[rev-vdW-DF2] monoclinic SiS2 (P2_1/c, No. 14): formation energy = -0.67 eV/atom; vs observed: SiS2 (Ibam): formation enthalpy = -250 kJ/mol (298 K, thermochemical tables)
[r2SCAN+rVV10] rhombohedral K3LaP6 (R-3c, No. 167): formation energy = -0.67 eV/atom
[r2SCAN meta-GGA] NaMnIO6 (R-3): formation energy = -1.19 eV/atom
[r2SCAN+rVV10] YScSb (P4/nmm): formation energy = -1.03 eV/atom